Within DFT-HSE06, Li3Lu2ScPt3Sn3 [Imm2] (remark: doubtful) is found to have an electron effective mass m* of 0.67 mₑ.

RbSr3ZnPAs2 [Pmm2] was studied in DFT-HSE06, where its V/N equals 36.5 A^3/atom.

Al5N2P2As [R3m] (-3% uniaxial strain along [1-100], other dimensions held) was studied in DFT-PBEsol, where its calculated band-gap energy equals 0.00 eV.

VMoN (vanadium molybdenum nitride) [P4/nmm] (on the lattice of NbMoN) was studied in r2SCAN+SOC, where its calculated band-gap energy equals 0.00 eV.

Within DFT (LDA), Zn6S2TeSe3 [P1] is found to have a calculated band-gap energy of 1.12 eV.

Within DFT-r2SCAN, LiIrBi2O6 [R3] (-3.6% biaxial strain in the (11-20) plane, other dimensions held) is found to have a mean nearest-neighbour (NN) spacing of 2.029 Å, a min. O–1NN distance of 1.952 Å and a maximum first-shell bond length around oxygen of 2.000 Å.

Lu4CS2 [Cmmm] was studied in HSE03, where its calculated band-gap energy equals 0.00 eV.

scheelite-type ScVO4 [I41/a] (+1.5% biaxial strain in the (001) plane, other dimensions held) was studied in PET-OMat-S (machine-learned potential), where its E(ε) − E(0) equals 5.932 meV per atom and its half-trace of the in-plane stress tensor (compression negative) equals 5.625 GPa.

Within PET-OMat-S (machine-learned potential), NiAg4Al5 intermetallic [P4/mmm] (remark: doubtful: the cell is unstable against strain in DFT) is found to have an incompressibility of 94 GPa.

Bi2SeO6 [Ccce] was studied in MACE-MPA-0 (machine-learned potential), where its incompressibility equals 135 GPa.

CuAgAl2Se4 (copper silver aluminum selenide) [I-4] was studied in DFT-PBEsol (remark: doubtful), where its mean high-frequency relative permittivity equals 7.965 and its static refractive index n(0) averaged over directions equals 2.822.

Within rVV10, TiSe2 (titanium selenide) [P63mc] (+0.8% biaxial strain in the (0001) plane) is found to have a V/N of 23.1 A^3/atom. As measured, unstrained TiSe2 (P-3m1) has a volume of 21.60 Å³/atom (diffraction).